We ran DFT-PBEsol on the (110) facet of Cs2NaTiBr6 (space group Fm-3m) (7.7 Å film) (remark: doubtful: the gap is so narrow that the bands may be crossed or inverted) and found that its calculated band gap is 0.08 eV.

We ran DFT-r2SCAN on SrRu2O6 (space group P-31m) and found that its lattice constant a is 5.257 Å and its lattice constant c is 5.116 Å. Measurements on it find a = 5.204, c = 5.234 Å (295 K, X-ray powder diffraction).

We ran r²SCAN+SOC on Ir7Pt (space group Fm-3m) and found that its density of states within about 0.4 eV of the Fermi level is 1.036 states/eV per atom.

When neutral antisite Sn on the Zr sublattice (15-fold site) in Zr5AlSn2 (space group C2/c) (32-atom cell) is calculated with DFT-PBEsol, the density of states within about 0.4 eV of the Fermi level is 0.846 states/eV per atom.

When the (11-20) surface of CaMgAu2 (space group R-3m) (11.6 Å film) is calculated with DFT-PBEsol, the work function is 3.54 eV.

When BaMn2Ge2 (space group I4/mmm) is calculated with DFT-HSE06 (remark: doubtful: it includes the strain energy of another functional's geometry), the formation energy is -0.15 eV/atom.

When a Hf substitutional on Mn in MnGaGe (space group P4/nmm) (1 in 8) is calculated with MACE-MPA-0 (machine-learned potential), the substitution energy is 0.06 eV.

We ran PET-OMat-S (machine-learned potential) on the (100) facet of Mg4Bi2N (space group I4/mmm) (10.9 Å film) and found that its surface energy is 0.56 J/m2.

We ran r²SCAN+SOC on IrPt2CuAl8 (space group C222) and found that its density of states within about 0.4 eV of the Fermi level is 0.387 states/eV per atom.

We ran SevenNet-0 (machine-learned potential) on Zr2AgZn6 (space group P6/mmm) and found that its volume is 17.0 Å³/atom.

When Co4Al5Si (space group C2/m) is calculated with DFT-PBEsol, the bulk modulus is 159 GPa.

We ran DFT-HSE06 on VMoGe4 (space group Cmme) and found that its bulk modulus is 172 GPa.

We ran r²SCAN+rVV10 on a Cd substitutional on In in Nb4InGaB2 (space group P-6m2) (1 in 4) and found that its density of states within about 0.4 eV of the Fermi level is 0.323 states/eV per atom.

When the (100) facet of HfTa2Ge2 (space group P4/mbm) (3.5 Å film) is calculated with r²SCAN+SOC, the density of states within about 0.2 eV of the Fermi level is 1.125 states/eV per atom.

We ran DFT-r2SCAN on a Mo substitutional on vanadium (site 1 of 2) in TiTaV2O6 (space group R3) (1 in 8) (remark: doubtful: the average over energy may be far from the value at the Fermi level itself, and can even change the other way) and found that its density of states within about 0.4 eV of the Fermi level is 0.283 states/eV per atom.

When the (110) facet of ScHf4Zn5 (space group P4/mmm) (6.9 Å film) is calculated with DFT-PBEsol, the density of states within about 0.2 eV of the Fermi level is 1.030 states/eV per atom.